DFT results

formula; symmetry; case; theory; result; experiment
Kr; Fm-3m; (111) plane strained biaxially by +1%; HSE06+D3; computed smallest direct gap 8.634 eV; unstrained Kr (solid, Fm-3m): band gap = 11.61 eV
chalcopyrite CdSiP2; -; -; HSE06 hybrid DFT; "computed smallest direct gap 2.015 eV; mh* (harmonic average over directions) 0.300 m₀"; smallest direct gap = 2.75 eV (chalcopyrite, 300 K, A, B, C transitions unresolved, electroreflectance), hole mass = 0.7 m_e (chalcopyrite)
Sr2BiSbO4BrCl; Pm; at 4 GPa; HSE06 hybrid DFT; computed smallest direct gap 4.910 eV; -
CuAgAl2Te4; P1; -; HSE06 hybrid DFT; computed smallest direct gap 0.788 eV; -
Mo2O2ICl7; P1; at 0.5 gigapascals; M06-SX; computed smallest direct gap 1.493 eV; -
C10H8I2N2Ni; C2/c; -; HSE06 hybrid DFT; "computed smallest direct gap 2.363 eV; mh* (harmonic average over directions) 2.439 m₀"; -
Pb2Zn2KRb3; Pm; (001) plane strained biaxially by -2.25%; HSE06 hybrid DFT; computed smallest direct gap 0.761 eV; -
Al3Ga4P2As5; Imm2; at 1 gigapascals; HSE06 hybrid DFT; computed smallest direct gap 2.092 eV; -
Mg3CdS3Se; Pmm2; -; HSE06 hybrid DFT; computed smallest direct gap 3.445 eV; -
Fe2HfGe; Fm-3m; -; M06-SX; "computed smallest direct gap 2.358 eV; mh* (harmonic average over directions) 0.316 m₀"; -
BiPbAsS5; P-1; -; DFT-LDA; computed smallest direct gap 1.474 eV; -
PdS6Br2; P-1; +1% uniaxial strain along [001]; SCAN; computed smallest direct gap 1.281 eV; -
MoO3; Cmcm; +1% uniaxial deformation along [010]; M06; computed smallest direct gap 2.857 eV; MoO3 (orthorhombic alpha-MoO3, Pnma): smallest direct gap = 3.2 eV (nanostructure, diffuse reflectance spectroscopy)
NiCs2TeO6; P-3m1; at 4 gigapascals; HSE06 hybrid DFT; computed smallest direct gap 3.387 eV; -
La2MgSrO5; Immm; -; HSE06 hybrid DFT; computed smallest direct gap 4.468 eV; -
Ba5Sb2OTe; P4/mmm; on the lattice of Ba5Sb2OSe; GGA-PBEsol; computed smallest direct gap 0.390 eV; -